DFT results

1. cubic Ba₂O₆TaY: PBE0@PBE calculated band gap 5.92 eV; vs lab value: band gap = 4.6 eV (powder, diffuse reflectance)
2. Cl₃Mg₂P₃Sr₄ (C2/m): HSE06 hybrid DFT calculated band gap 0.61 eV
3. Ge₂SbV (R3m): DFT-LDA calculated band gap 0.00 eV
4. (0001)-oriented hexagonal Li₃Sb surface, film thickness 4.2 Å: GGA-PBE calculated band gap 1.25 eV; vs lab value: Li3Sb (hexagonal, P63/mmc): band gap = 1.0 eV (n-type photocathode)
5. (010)-oriented ordered Sn₀.₄Ge₀.₆Se₀.₂Te₀.₈ surface (Cm), film thickness 4.2 Å: r2SCAN meta-GGA (remark: doubtful: the k-mesh, or the interpolation on it, may be too coarse) calculated band gap 0.70 eV
6. ordered PbS₀.₅Se₀.₅ (R3̄m): HSE06@PBE calculated band gap 0.59 eV; vs lab value: PbS0.5Se0.5 (alloy, Fm-3m): band gap = 0.33 eV (300 K)
7. beta-NOTa: HSEsol calculated band gap 3.03 eV; vs lab value: band gap = 2.5 eV (approximate value)
8. GeN₂OSi (Cm): HSE06 hybrid DFT calculated band gap 5.07 eV
9. WMoSi4, (010) film, about 8 Å thick ({001} on the underlying tetragonal axes), with As for the outermost Si: r2SCAN meta-GGA calculated band gap 0.00 eV
10. (110)-oriented rock-salt SeSr surface, film thickness 19.7 Å: HSE06@PBE calculated band gap 2.74 eV; vs lab value: bulk SeSr (NaCl structure, Fm-3m): band gap = 3.81 eV (2 K, indirect, X-Gamma)
11. H2CdO2 (P-3m1), sheet, 1 layer: HSE06@PBE calculated band gap 3.90 eV; vs lab value: H2CdO2 (P-3m1): band gap = 4.45 eV (nanostructure, 40 nm, optical absorption)
12. CdZnO2 (P3m1), (11-20) surface, 10.1 Å film: HSE06+D3(BJ) calculated band gap 2.02 eV